First-principles data

- Na₆Al₂As₃P (No. 8): DFT-r2SCAN (remark: without LO-TO splitting) ω_max(Γ) 386 1/cm
- Li₂YBiTe₄ (No. 10): PET-MAD-S 1.6 (machine-learned potential) (remark: without LO-TO splitting) ω_max(Γ) 201 1/cm
- β-cristobalite SiO₂ (No. 122), biaxially strained by +4.5% in the (110) plane: DFT-PBEsol (remark: without LO-TO splitting) ω_max(Γ) 1123 1/cm [expt.: unstrained SiO2 (P42/mnm): highest zone-centre phonon = 966.2 cm⁻¹ (Raman)]
- BaMn₂SbAs (No. 107): DFT-r2SCAN (remark: not the ground state; doubtful: it relaxed to a cell whose proportions differ from the given one's by over 8%; without LO-TO splitting) ω_max(Γ) 200 1/cm
- tetragonal PbTiO₃: DFT-r2SCAN (remark: without LO-TO splitting) ω_max(Γ) 741 1/cm [expt.: highest zone-centre phonon = 626.8 cm⁻¹ (tetragonal perovskite, ceramic, 300 K, unpolarised Raman)]
- SrCoSi (No. 129): PET-OMat-S (machine-learned potential) (remark: without LO-TO splitting) ω_max(Γ) 373 1/cm
- Co₂In₃ (No. 164): SevenNet-l3i5 (machine-learned potential) (remark: without LO-TO splitting) ω_max(Γ) 210 1/cm
- In₅AlSb₃As₃ (No. 156): DFT-PBEsol (remark: without LO-TO splitting) ω_max(Γ) 333 1/cm
- Y3ScO6 (R-3): DFT-PBEsol (remark: without LO-TO splitting) ω_max(Γ) 628 1/cm
- HfS₃ (No. 11), under uniaxial strain of +3% in the [100] direction: optB88-vdW (remark: without LO-TO splitting) ω_max(Γ) 497 1/cm [expt.: unstrained HfS3 (P21/m): highest zone-centre phonon = 525 cm⁻¹ (Bu diatomic S-S stretch, infrared transmission)]
- Ba2ScHfO6 (Fm-3m): DFT-r2SCAN (remark: without LO-TO splitting) ω_max(Γ) 759 1/cm
- NiSi2 (Fm-3m), +1.5% biaxial strain in the (110) plane: HISS (remark: without LO-TO splitting) ω_max(Γ) 352 1/cm